CsBa2SnS4Cl (P21/c): theory against experiment

### Volume
| source | value | notes |
|---|---|---|
| rev-vdW-DF2 | 30.72 Å³/atom | calculated |
| BLYP | 34.42 Å³/atom | calculated |
| PBEsol | 30.07 Å³/atom | calculated |
| r²SCANh | 31.37 Å³/atom | calculated |
| rVV10 | 31.3 Å³/atom | calculated |
| HSE06 | 31.59 Å³/atom | calculated |
| HSE06+D3 | 29.68 Å³/atom | calculated |
| PBE0 | 31.52 Å³/atom | calculated |
| LDA | 28.81 Å³/atom | calculated |
| r2SCAN | 31.47 Å³/atom | calculated |
| r²SCAN0 | 31.21 Å³/atom | calculated |
| SCAN | 31.29 Å³/atom | calculated |
| PBE | 32.12 Å³/atom | calculated |
| r²SCAN+D4 | 31.04 Å³/atom | calculated |
| measured | 30.44 Å³/atom | 153 K, diffraction |